DFT results

| crystal | space group | system | lab value | method | V/N [Å³/atom] |
|---|---|---|---|---|---|
| AlN | F-43m | - | AlN (P63mc): volume = 10.43 Å³/atom (diffraction) | PBEsol+D3(BJ) | 10 |
| K₂SeS | P6₃mc, hexagonal | - | - | GGA-PBEsol | 31 |
| Al₃P₂As | Imm2, orthorhombic | under an applied pressure of 2 GPa | - | GGA-PBEsol | 21 |
| Mg₄SiGe | R3̄m, rhombohedral | - | - | GGA-PBEsol | 21 |
| BaMg₂AuZn | I4mm, tetragonal | - | - | rev-vdW-DF2 | 25 |
| BiSc₃S₂Te₄ | R3m, rhombohedral | - | - | HSE06+D3(BJ) | 26 |
| In2Al3N3P2 | R3m | - | - | HSE | 16 |
| InGaPAs | P2221 | - | - | BLYP | 27 |
| Ta₂WTi | Fm3̄m, cubic | - | - | LDA+SOC | 16 |
| RbIO3 | R3m | - | RbIO3 (Pm-3m): volume = 18.47 Å³/atom (diffraction) | GGA-PBEsol | 18 |
| B7NP6 | I-4m2 | -3.6% uniaxial strain along [001] | - | HSE | 10 |
| Ag₄CaSb₂ | R3̄m, rhombohedral | - | - | HSE | 23 |